Computed values

compound	symmetry	case	functional	remark	volume [Å³/atom]	experiment
orthorhombic BaTiO3	-	+3% biaxial strain in the (001) plane	DFT-PBEsol	-	13.3	unstrained BaTiO3 (Amm2): volume = 12.85 Å³/atom (diffraction)
cubic Heusler Mn3Ga	-	-	PET-OMat-S (machine-learned potential)	not the ground state	12.1	-
barium zirconium hafnium oxide (Ba2ZrHfO6)	P4/mmm	-	SevenNet-l3i5 (machine-learned potential)	-	15.1	-
chromium titanium niobium nitride (CrTiNbN3)	P3m1	-	PET-OMat-S (machine-learned potential)	-	9.8	-
β-brass (CuZn)	Pm-3m	-3.6% biaxial strain in the (110) plane	SevenNet-l3i5 (machine-learned potential)	-	12.6	unstrained CuZn (Pm-3m): volume = 12.77 Å³/atom (diffraction)
scandium aluminum gallium nitride (Sc2AlGaN4)	Cm	-	PET-OMat-S (machine-learned potential)	-	10.4	-
Pd-Au compound PdAu	R-3m	-	DFT-PBE	-	16.6	-
Ga2Al4NSb5	P3m1	-	DFT-PBEsol	-	26.1	-
indium gallium phosphide (InGaP2)	P3m1	-4.5% biaxial strain in the (0001) plane	DFT-PBEsol	-	21.2	-
WGeSi	Cmcm	-	LAK	-	14.4	-
zirconium niobium oxide (ZrNbO4)	P21/m	-	DFT-PBEsol	-	10.7	-
ReRu9	P-6m2	-	DFT (LDA)	-	13.1	-
Al3GaN4	Pm-3m	at 16 GPa	revPBE	-	8.4	-
anatase TiO2	I41/amd	-	PET-OMAD-S (machine-learned potential)	-	11.3	volume = 11.37 Å³/atom (298 K, diffraction)
titanium platinum silicide (TiPtSi)	F222	-	SevenNet-l3i5 (machine-learned potential)	-	15.3	-
Li3Co2VO6	C2/m	-	DFT-PBEsol	-	8.2	-
Mn-Fe-Ni compound MnFeNi6	P4/mmm	-	DFT-PBEsol	-	10.7	-
V-Ta compound VTa	Cmmm	-	DFT-PBEsol	-	15.6	-
Ti2TaNbRu4	P4/mmm	+1% uniaxial strain along [110]	DFT-PBE	-	15.3	-
Nb2WCN2	P3m1	+0.8% uniaxial strain along [0001]	DFT-PBE	-	10.9	-
tantalum tungsten titanium carbide (TaWTi6C8)	P2/m	-2.25% uniaxial strain along [010]	GFN1-xTB (tight binding)	-	9.4	-
CaCdBr4	P2/m	+3% uniaxial strain along [001]	PBE+D3(BJ)	-	30.8	-
AuP2SbSe6	C2	-	MACE-MPA-0+D3(BJ) (machine-learned potential)	-	25.6	-
zinc-blende BeTe	-	-	r2SCAN+D4	-	22.4	-
magnesium vanadium nitride (Mg4VN4)	P-43m	-2.4% biaxial strain in the (110) plane	PET-OMat-S (machine-learned potential)	-	12.0	-
lanthanum scandium germanide (LaScGe)	I4/mmm	-	PET-OMAD-S (machine-learned potential)	-	24.8	-
gadolinium manganese aluminum oxide (Gd2MnAlO6)	R-3	at 4 GPa	DFT-PBE	-	10.9	-
scandium lead tantalum oxide (ScPb2TaO6)	C2/m	-	DFT-PBEsol	-	13.2	-
KMgLaMoO6	F-43m	-	PET-OMat-S+D3(BJ) (machine-learned potential)	-	12.3	-
GeSi4C5	Imm2	-	PET-MAD-S 1.6 (machine-learned potential)	-	10.7	-
tungsten carbide (WC)	R3m	-	DFT (LDA)	-	10.1	WC (P-6m2): volume = 10.38 Å³/atom (diffraction)
Si4C3Ge	Pmm2	at 6 GPa	rev-vdW-DF2	-	12.8	-